Simulation summary

Formula & Space group & Case & Theory & Result & experiment \\
\hline
monoclinic SnZnO$_3$ & C2/m & +1.5% uniaxial strain parallel to [001] & LDA & unit-cell parameter a 12.65 Å; cell parameter along the b axis 3.213 Å; c lattice constant 6.074 Å; crystal density 6.448 g/cm3; mean nearest-neighbour distance 1.941 Å; distance from zinc to the closest atom in its first coordination shell 1.897 Å & - \\
monoclinic ordered PbS$_{0.5}$Te$_{0.5}$ & C2/m & +3% uniaxial strain parallel to [001] & PBEsol & unit-cell parameter a 7.419 Å; cell parameter along the b axis 13.14 Å; c lattice constant 7.772 Å; crystal density 8.011 g/cm3; mean nearest-neighbour distance 2.998 Å; distance from sulfur to the closest atom in its first coordination shell 2.923 Å & - \\
Ce2GaSb4As & I4mm & -1.2% biaxial strain in the (001) plane & r²SCAN & unit-cell parameter a 4.377 Å; c lattice constant 20.50 Å; crystal density 7.712 g/cm3; mean nearest-neighbour distance 3.098 Å; distance from arsenic to the closest atom in its first coordination shell 3.096 Å; largest As–ligand distance in the first coordination shell 3.503 Å & - \\
m-NbLaO$_4$ & - & (001) plane strained biaxially by +3% & PBEsol & unit-cell parameter a 7.461 Å; cell parameter along the b axis 11.75 Å; c lattice constant 5.253 Å; crystal density 5.856 g/cm3; mean nearest-neighbour distance 1.968 Å; distance from oxygen to the closest atom in its first coordination shell 1.856 Å & NbLaO4 (C2/c): a = 7.358, b = 11.538, c = 5.213 Å (single crystal, single-crystal X-ray diffraction, on the paper's own axes); unstrained NbLaO4 (monoclinic, C2/c): density = 5.906 g/cm³ (powder, X-ray density, XRD unit cell) \\